DFT results

| Formula | Symmetry | Case | Method | Remark | Result | experimental value |
|---|---|---|---|---|---|---|
| CaO3 | Aea2 | +1% biaxial strain in the (001) plane | HSE06+BSE | - | binding energy of the lowest direct exciton 2.367 eV | - |
| BaCdCu2Hg | F222 | - | BEEF-vdW | - | density of states within about 0.4 eV of the Fermi level 0.521 states/eV per atom | - |
| Au2CdGeSe2S2 | P1 | - | GGA-PBEsol | doubtful | mean electronic relative permittivity 8.855; long-wavelength refractive index (mean over directions) 2.976 | - |
| Hf3TiZn4 | Im-3m | - | r²SCAN | - | volume 17 Å³/atom | - |
| AgIrCuAl3 | P2/m | - | SevenNet-0 (machine-learned potential) | - | energy of formation -0.3 eV/atom | - |
| ZrTa2Ru6In3 | Cmmm | - | MACE-MPA-0 (machine-learned potential) | - | energy of formation -0.3 eV/atom | - |
| ordered Mg0.25Cd0.5Hg0.25S0.5Se0.5 | Pm | - | r²SCAN | - | volume 27 Å³/atom | - |
| CdNbNi2 | P4/mmm | in the unit cell of CdNbPt2 | BEEF-vdW | without LO-TO splitting | top optical phonon 194 cm-1 | - |
| As4O2SeS3 | P1 | - | rVV10 | - | hole mass (harmonic mean over directions) 0.708 m_e; shear modulus (Hill average) 10.31 GPa; Young's modulus (Hill average) 26.38 GPa; highest zone-centre vibration of the computed cell 655.9 cm⁻¹; Poisson's ratio (Hill average) 0.280 | - |
| KSbS2 | C2/c | +1.5% uniaxial strain along [010] | HSE | - | calculated smallest direct gap 2.350 eV | unstrained KSbS2 (C2/c): band gap 1.67 eV (polycrystal, 300 K, database entry flagged as not calculated) |
| NiSnO3 | R-3 | - | PET-OMat-S (machine-learned potential) | without LO-TO splitting | top optical phonon 593 cm-1 | - |
| InBPAs | Pmm2 | - | PET-MAD-S 1.6 (machine-learned potential) | - | energy of formation 0.0 eV/atom | - |
| Nb6WZn | I4/mmm | - | GGA-PBEsol | - | volume 17 Å³/atom | - |
| NbW4 | I4/mmm | - | GGA-PBEsol | - | resistivity times mean free path, ρλ (in the basal plane) 11.01 10⁻¹⁶ Ω m²; resistivity times mean free path, ρλ (along c) 13.03 10⁻¹⁶ Ω m²; Poisson's ratio (Hill average) 0.297; longitudinal speed of sound in a polycrystal 5.252 km/s; transverse speed of sound in a polycrystal 2.821 km/s; elastic Debye temperature 372.1 K | - |
| PbHgSSe | P3m1 | - | optB86b-vdW | - | hole mass (harmonic mean over directions) 0.570 m_e | - |
| ordered Hg0.5Cd0.5S0.75Se0.25 | P3m1 | - | HISS | - | calculated band gap 1.3 eV | - |
| NiSb2 | Fm-3m | on the lattice of PtSb2 | optB88-vdW | - | lowest optical phonon at the zone centre (negative if imaginary) 79.46 cm⁻¹ | - |
| K2TlAsCl6 | R3 | (11-20) in-plane biaxial strain of +1.6% | HSE | doubtful: the cells may differ in a second way, such as a distortion that only some of them made, so their differences needn't come from the stated change; without LO-TO splitting | top optical phonon 261 cm-1 | - |
| KAgBr2 | P4/nmm | - | r2SCAN+D3(BJ)-ATM | - | calculated smallest direct gap 2.749 eV | - |
| GdYIr3Ga | R3m | pressure: 12 GPa | GGA-PBEsol | - | density of states within about 0.2 eV of the Fermi level 0.536 states/eV per atom; spin polarisation near the Fermi level 0.38 %; largest spin moment on one atom 6.958 μB | - |
| Rb2PdF3Cl | Amm2 | - | r²SCAN | doubtful | hole mass (harmonic mean over directions) 2.083 m_e | - |
| scandium oxysulphide | P-3m1 | - | PET-OMAD-S (machine-learned potential) | - | elastic constant C44 92.03 GPa; Poisson's ratio (Hill average) 0.277; longitudinal speed of sound in a polycrystal 7.942 km/s; transverse speed of sound in a polycrystal 4.414 km/s; elastic Debye temperature 618.8 K | - |
| MnFe2Ni3 | P2/m | - | GGA-PBEsol | without LO-TO splitting | top optical phonon 304 cm-1 | - |
| lutetium orthoborate | Pmmn | - | r2SCANh | - | calculated band gap 5.3 eV | - |
| Mg2CdHgTe4 | I-4 | - | BEEF-vdW | - | volume 36 Å³/atom | - |
| Ti2GeAsTe2 | P-4m2 | in the unit cell of Ti2SiAsTe2 | r2SCAN+D3(BJ) | - | mean distance to the nearest neighbour 2.685 Å; mean distance from the Ge site to its 8 nearest neighbours 2.601 Å | - |
| ordered Sn0.6Ge0.4 | Imm2 | - | GGA-PBEsol | - | transverse speed of sound in a polycrystal 2.148 km/s; elastic Debye temperature 229.5 K | - |
| Zr2RuVN4 | P3m1 | - | PBEsol+DMFT | - | calculated band gap 0.0 eV | - |
| V3ReW2P6 | P-31m | - | RPA@r2SCAN | - | energy of mixing from VWP2 and VReP2 in the P-3m1 structure -1.067 meV/atom | - |
| ScAgGa | P-6m2 | - | r²SCAN | - | energy of formation -0.5 eV/atom | - |
| Ca4SnN4 | P-1 | - | r2SCAN+rVV10 | - | energy of formation -0.9 eV/atom | - |
| Ti2VSi3 | Amm2 | +0.8% biaxial strain in the (100) plane | PET-OMat-S (machine-learned potential) | - | volume 14 Å³/atom | - |